Benchmark for LaNi2As2 (P4/nmm)

Lattice constant c. In the lab it is 9.47 Å (tetragonal CaBe2Ge2-type, diffraction). Calculations give 9.373 Å with PBEsol and 9.487 Å with PBE.